According to DFT-HSE06, a (100)-oriented MgCdZn3Te5 surface (Imm2) (4.4-Å-thick slab) has a calculated lowest direct band-gap energy E_dir of 2.978 eV.
According to N12-SX, a (11-20)-oriented CaAg2S2 surface (P-3m1) (10.3-Å-thick slab) has a calculated lowest direct band-gap energy E_dir of 1.934 eV.
According to N12-SX, an isolated sheet of PtNiS4 (P2/m) (2-layer stack) has a calculated lowest direct band-gap energy E_dir of 1.157 eV.
At the DFT-HSE06 level, a (10-10)-oriented Cs2PbCl6 surface (P-3m1) (6.3-Å-thick slab) shows a calculated lowest direct band-gap energy E_dir of 2.980 eV.
According to HISS, a (001)-oriented NiSeS surface (P213) (8.5-Å-thick slab) (remark: doubtful) has a calculated lowest direct band-gap energy E_dir of 0.993 eV.
At the DFT-HSE06 level, a (11-20)-oriented GaB3N3P surface (P3m1) (4.3-Å-thick slab) shows a calculated lowest direct band-gap energy E_dir of 1.387 eV.
At the HISS level, the (110) surface of Al2CS (I-42d) (10.6 Å film) shows a calculated lowest direct band-gap energy E_dir of 2.574 eV.
At the DFT-HSE06 level, a (110)-oriented HfNH surface (F-43m) (8.7-Å-thick slab) shows a calculated lowest direct band-gap energy E_dir of 2.565 eV.
According to HSEsol, the (10-10) surface of NaIrS2 (P-3m1) (12.6 Å film) has a calculated lowest direct band-gap energy E_dir of 1.262 eV.
Measurements on bulk Rb2ZrCl4Br2 (alloy, Fm-3m) find an optical gap of 3.78 eV (optical band gap). According to DFT-r2SCAN, the (010) surface of Rb2ZrCl4Br2 (C2/m) (14.5 Å film) has a calculated lowest direct band-gap energy E_dir of 3.607 eV.
In experiments on Ga0.8In0.2As (alloy, F-43m), the band gap is 1.13 eV (film, 300 K, direct; epitaxial single crystal on (100) GaAs, n = 1e17-1e18 cm-3, electroreflectance). At the DFT-PBEsol level, a (100)-oriented InGa4As5 surface (I-4m2) (4.1-Å-thick slab) shows a calculated lowest direct band-gap energy E_dir of 1.238 eV.
At the HSE06+D3(BJ) level, an isolated sheet of AgS2 (Fmmm) (2-layer stack) shows a calculated lowest direct band-gap energy E_dir of 1.095 eV.
At the TASK level, a (11-20)-oriented SrGeTeO6 surface (P312) (10.2-Å-thick slab) shows a calculated lowest direct band-gap energy E_dir of 3.197 eV.
At the DFT-r2SCAN level, a sheet of InGaSe2 (P3m1) (3 layers) shows a calculated lowest direct band-gap energy E_dir of 1.310 eV.
According to DFT-HSE06, a (10-10)-oriented K2HfH6 surface (P-62m) (5.4-Å-thick slab) has a calculated lowest direct band-gap energy E_dir of 3.739 eV.
According to DFT-HSE06, a (001)-oriented LuMoO4Cl surface (P-1) (13.0-Å-thick slab) has a calculated lowest direct band-gap energy E_dir of 3.816 eV.